Simulation summary

[r2SCAN meta-GGA] BaAgSb (space group P-6m2): lattice constant a = 4.847 Å, lattice constant c = 14.11 Å, density = 6.369 g/cm³, mean distance to the nearest neighbour = 3.081 Å
[SG4] Hg2SiS4 (space group I-42m): bulk modulus = 34 GPa
[DFT-LDA] CClN (space group Pmmn): mean electron mass = 1.02 m_e
[rev-vdW-DF2] cubic GeTe (space group Fm-3m), at 2 GPa: shear modulus (Hill average) = 45.97 GPa, Young's modulus (Hill average) = 109.5 GPa, elastic constant C11 = 181.8 GPa, elastic constant C12 = -2.34 GPa, elastic constant C44 = 27.73 GPa; vs expt.: GeTe (R3m) at ambient pressure: shear modulus 20 GPa (resonant ultrasound spectroscopy at room temperature); GeTe (rhombohedral, R3m) at ambient pressure: Young's modulus 58.5 GPa (ceramic, 300 K, derived from ultrasonic sound velocities)
[PET-OMat-S (machine-learned potential)] La3LuCo4Sn2 (space group Amm2), under an applied pressure of 1.5 GPa: volume = 21.1 Å³/atom
[SevenNet-0 (machine-learned potential)] Y3CoAlS7 (space group P63): energy of formation = -1.56 eV/atom
[HISS] Hf2ZrVN4 (space group Pmmm), at 6 GPa: theoretical band gap = 0.00 eV
[DFT (PBEsol)] CaLaAuGa (space group P4/nmm): density of states within about 0.4 eV of the Fermi level = 0.757 states/eV per atom
[HSE03] Ti2TaC (space group P63/mmc), under an applied pressure of 5 GPa: theoretical band gap = 0.00 eV
[r2SCAN meta-GGA] Pb7SnS6Se2 (space group P2/m), -1.5% biaxial strain parallel to (100): energy relative to the unstrained cell = 4.346 meV/atom, mean in-plane stress, positive in tension = -1.688 GPa
[HSE06 hybrid DFT] SrLaVO4 (space group Cmcm): net moment = 0.29 μB/atom
[LDA+U] SrBiFeSnO6 (space group R3) (remark: not the ground state): net moment = 0.50 μB/atom
[DD-r2SCANH] AlSCl (space group R3m), +1.6% uniaxial strain parallel to [11-20]: theoretical smallest direct gap = 6.306 eV, median energy of the optical transitions = 10.64 eV
[SevenNet-l3i5 (machine-learned potential)] IrGe (space group C2/m): energy of formation = -0.26 eV/atom; vs expt.: IrGe (Pnma): formation enthalpy -66.21 kJ/mol (direct synthesis calorimetry)
[DFT (PBEsol)] Rb2MnBr4 (space group Fmmm), +2% uniaxial strain parallel to [001]: volume = 33.4 Å³/atom
[PET-OMAD-S (machine-learned potential)] HfV2C2 (space group R-3m), +1.5% uniaxial strain parallel to [11-20]: energy relative to the unstrained cell = 2.467 meV/atom, uniaxial stress, positive in tension = 4.782 GPa
[HSE06 hybrid DFT] Ag2CdSiS3Te (space group Cm): volume = 24.5 Å³/atom
[WC] Zn4HgS2Te3 (space group Cm) (remark: doubtful: it includes the strain energy of another functional's geometry): energy of formation = -0.39 eV/atom
[r2SCAN+rVV10] Ge3Bi2Te6 (space group R3m), at 0.5 GPa: volume = 30.1 Å³/atom; vs expt.: Ge3Bi2Te6 (R3m) at ambient pressure: volume 28.37 Å³/atom (diffraction)
[MACE-MPA-0 (machine-learned potential)] Mg4Ge3Se5Te2 (space group R3m): volume = 23.4 Å³/atom
[optB88-vdW] CaMgGa2Al (space group I-4m2): lowest optical phonon at the zone centre (negative if imaginary) = 103.5 cm⁻¹
[SevenNet-l3i5 (machine-learned potential)] MoRhCu4 (space group F-43m): energy of formation = 0.12 eV/atom
[r2SCAN+SOC] PdO2F (space group C2221), +1.5% biaxial strain parallel to (010): volume = 11.8 Å³/atom
[r2SCAN+rVV10] alpha-molybdenum trioxide, +2.4% biaxial strain parallel to (010): longest distance from O to its first shell of neighbours = 1.940 Å, strain normal to the (010) plane = -0.718 %